Formula & Space group & Case & expt. & Method & Result \\
\hline
open-framework Si (Si24) & - & ε$_{biax}$ = -2.25% in the (001) plane, all other strains zero & - & PET-OMat-S (machine-learned potential) & wavenumber of the lowest-lying optical phonon at the Brillouin zone centre (negative if imaginary) 51.80 cm-1 \\
fluorite CdF2 & Fm-3m & - & electronic permittivity = 2.4, refractive index = 1.56 (at 589 nm, 298 K) & PBEsol+D3(BJ) & wavenumber of the lowest-lying optical phonon at the Brillouin zone centre (negative if imaginary) 234.1 cm-1; orientationally averaged electronic relative permittivity ε$_{r}$,∞ 2.896; direction-averaged n(0) 1.702; Δn (n$_{e}$ − n$_{o}$) 0.000 \\
CdI2-type I$_{2}$Mg & - & ε$_{biax}$ = +2.4% in the (0001) plane, all other strains zero & - & PBE+D3(BJ) & wavenumber of the lowest-lying optical phonon at the Brillouin zone centre (negative if imaginary) 64.07 cm-1 \\
GeSi$_{2}$ & Imm2 & -0.8% isotropic strain within the (001) plane & - & PBEsol & wavenumber of the lowest-lying optical phonon at the Brillouin zone centre (negative if imaginary) 96.70 cm-1 \\
fluorite-type NiSi$_{2}$ & - & +1.5% axial strain in the [001] direction & - & r2SCAN & wavenumber of the lowest-lying optical phonon at the Brillouin zone centre (negative if imaginary) 316.4 cm-1 \\
GaInN$_{2}$ & P3m1 & - & - & LDA & wavenumber of the lowest-lying optical phonon at the Brillouin zone centre (negative if imaginary) 106.7 cm-1 \\
HgSe$_{2}$Zn & P$\bar{4}$m2 & - & - & PBE & wavenumber of the lowest-lying optical phonon at the Brillouin zone centre (negative if imaginary) 34.32 cm-1 \\
GaCuS2 & P3m1 & - & - & PBEsol & wavenumber of the lowest-lying optical phonon at the Brillouin zone centre (negative if imaginary) 67.10 cm-1 \\